| compound | symmetry | case | experimental value | functional | remark | result |
|---|---|---|---|---|---|---|
| orthorhombic magnesium silicon nitride | Pna21 | uniaxially strained by -1% along [100] | - | PBE | - | largest Mg–ligand distance in the first coordination shell 2.133 Å; strain averaged over the two transverse directions 0.258 % |
| trigonal copper iron selenide (CuFeSe2) | P3m1 | - | CuFeSe2 (P-42c): volume 21.12 Å³/atom (diffraction) | PBE | - | mean atomic volume 21.6 A^3/atom |
| trigonal Mg4GeSnO8 | P3m1 | - | - | MACE-MPA-0 (machine-learned potential) | - | mean atomic volume 12.0 A^3/atom |
| Na2TaNbO6 | P4/mmm | - | - | MACE-MPA-0 (machine-learned potential) | - | formation energy -2.68 eV/atom |
| monoclinic VNi2Co2Si3 | Pm | - | - | PBE | - | average distance from the V site to its 8 nearest neighbors 2.488 Å |
| wurtzite indium antimonide | P63mc | - | InSb (F-43m): highest zone-centre phonon 179.5 cm⁻¹ (300 K, THz-TDS and far-FTIR reflectivity) | LDA | without LO-TO splitting | top zone-centre optical mode 180 1/cm |
| trigonal GePbCSn | P3m1 | under biaxial strain of +3% in the (0001) plane | - | r²SCAN | doubtful | mean Fermi velocity ⟨v_F⟩ 3.407 10⁵ m/s |
| rhombohedral ZnCdTeSe | R3m | strained +1.2% in shear between [1-100] and [0001] | - | HSE06@PBE | - | theoretical lowest direct band-gap energy E_dir 1.538 eV |